DFT results

## rhombohedral Ga2O3 (gallium(III) oxide) in #167, fixed Al2O3 cell
PBE results
G_Hill: 119.3 GPa
polycrystalline Young's modulus (Hill): 322.1 GPa
single-crystal elastic constant C11: 550.1 GPa
single-crystal elastic constant C12: 310.1 GPa
single-crystal elastic constant C13: 261.6 GPa
observed: Ga2O3 (R-3c): Young's modulus = 283.4 GPa (film, (0001) face, nanoindentation); unstrained Ga2O3 (β, C2/m): shear modulus = 88 GPa (Voigt average from measured single-crystal stiffnesses)